Computed values

crystal	symmetry	case	measured	functional	remark	result
rocksalt LiBr	-	-	volume 20.81 Å³/atom (diffraction)	r2SCAN	-	volume 21 Å³ per atom
Ta2O2F3	C2/c	Sb substituting for Ta, 1 in 8	-	PBE	doubtful	density of states within about 0.4 eV of the Fermi level 0.253 states/eV per atom
WMoSe2Te2	P3m1	S substituting for Se (next to 3 Mo), 1 in 8	-	rev-vdW-DF2	-	lattice constant a 3.409 Å; lattice constant c 13.49 Å; mean distance from the doped site to its 3 nearest neighbours 2.429 Å; change in volume per atom -0.761 %
trigonal TiMo₃CN₃	P3m1	W_Mo (site 1 of 3), 8.33% W	-	PBE	-	density of states within about 0.4 eV of the Fermi level 0.500 states/eV per atom
rock-salt BaTe	Fm-3m	-	a = 6.99 Å (rock-salt, 298 K), density 5.13 g/cm³ (298 K)	PBE	-	lattice constant a 7.073 Å; density 4.972 g/cm³; mean distance to the nearest neighbour 3.537 Å; shortest distance between two atoms 3.537 Å
ZrTa5C6	P-3m1	neutral C vacancy (site 1 of 3), 48-atom cell, from the pure elements	-	PBEsol	-	formation energy 0.7 eV
monoclinic Mg₃ZnCd₂Te₆	Cm	(010) surface plane, 13.6 Å film	-	PBEsol+D3	doubtful: it includes the strain energy of another functional's geometry	surface energy 0.5 J/m²
2H-WSSe	-	free-standing 2D crystal, 1 layer	-	HSE06	doubtful	ionization energy 5.5 eV
hexagonal Hf₅Si₃N	P6₃/mcm	Zr_Hf (8-fold site), 1 in 20	-	PBE	-	substitution energy -0.1 eV
trigonal GaBP₂	P3m1	(112̄0) surface plane, 3.5 Å film	-	HSE06	-	calculated smallest direct gap 2.049 eV
rutile-type RhO₂	-	(100) surface plane, 4.5 Å film	-	PBE	doubtful: it includes the strain energy of another functional's geometry	surface energy 1.4 J/m²
orthorhombic ordered NbAs₀.₅P₀.₅	Imm2	(010) surface plane, 5.1 Å film	-	optB88-vdW	-	work function 4.6 eV
alpha-Si₃N₄	-	O_N (site 3 of 4), 1 in 16	-	PBE	-	lattice constant a 7.836 Å; lattice constant c 5.714 Å; mean distance from the doped site to its 3 nearest neighbours 1.921 Å; change in volume per atom 1.405 %
rhombohedral ordered Na₀.₅Li₀.₅Ta₀.₅Nb₀.₅O₃	R3	-	-	PBEsol	-	volume 11 Å³ per atom
WMoO6	P4/nmm	neutral O vacancy (next to 1 Mo), 32-atom cell	-	PBE	doubtful	net spin moment of the cell 0.220 μB; largest spin moment on one atom 0.033 μB
trigonal ordered Ga₀.₅Al₀.₅N	P3m1	Sn_Ga (site 2 of 2), 1 in 8	-	MACE-MPA-0 (machine-learned potential)	-	substitution energy 2.0 eV
cubic Zr₄Ni₇Ge₆	Im3̄m	-	-	PBEsol	doubtful: it includes the strain energy of another functional's geometry	formation energy -0.7 eV per atom
rhombohedral Au₆Cu	R3̄m	Au_Cu×, 28-atom cell, Cu-rich	-	PBE	-	formation energy 0.0 eV
GeSe2	P-3m1	sheet, 1 layer	-	rev-vdW-DF2	-	mean distance to the nearest neighbour 2.581 Å; height between the outermost atoms 3.052 Å; lattice constant a 3.604 Å
orthorhombic CoB	Pnma	(001) surface plane, 5.8 Å film	-	PBEsol	-	mean distance to the nearest neighbour 1.882 Å; distance between the film's outermost nuclei 4.556 Å; shortest distance between two atoms 1.724 Å
monoclinic TiSnSe₄	P2/m	-	-	PBE	doubtful: it includes the strain energy of another functional's geometry	formation energy -0.6 eV per atom
hexagonal HfWN₂	P6̄m2	Zr_Hf, 25% Zr	-	r²SCAN+SOC	-	density of states within about 0.4 eV of the Fermi level 0.140 states/eV per atom
SrPbSnTiO6	P4mm	-	-	PBEsol	-	lattice constant a 3.985 Å; lattice constant c 8.068 Å; density 7.224 g/cm³; mean distance to the nearest neighbour 2.097 Å; mean distance from Sn to its 5 nearest neighbours 2.015 Å
CsRbLi4I6	C2/m	-	-	PBEsol	-	hole mass (harmonic mean over directions) 0.741 m_e
monoclinic Ga₂AlP₂As	Cm	-	-	PBE	-	hole mass (harmonic mean over directions) 0.224 m_e
monoclinic ordered Sc₀.₇₅In₀.₂₅N	C2/m	(010) surface plane, 6.4 Å film	-	PBEsol	-	ionization energy 4.2 eV
monoclinic YNbO₄	P2₁	(100) surface plane, 5.1 Å film	-	PBE	-	electron affinity 3.8 eV
hexagonal KMgSb	P6₃mc	Ge_Sb, 1 in 8	-	PBEsol	-	lattice constant a 4.775 Å; lattice constant c 11.64 Å; mean distance from the doped site to its 3 nearest neighbours 2.664 Å; change in volume per atom -1.227 %
Ga2Al3P2As3	Imm2	(100) surface, 4.0 Å film	-	PBEsol	-	ionization energy 5.5 eV
trigonal GaAl₂N₃	P3m1	Vac_Al× (site 4 of 4), 48-atom cell	-	r2SCAN	-	net spin moment of the cell 3 μB; largest spin moment on one atom 0.523 μB
monoclinic TaWGe₂Si₂	C2/m	(100) surface plane, 8.2 Å film	-	PBE	-	work function 4.3 eV
rhombohedral RhCo	R3̄m	(112̄0) surface plane, 6.6 Å film	-	PBE	-	work function 4.4 eV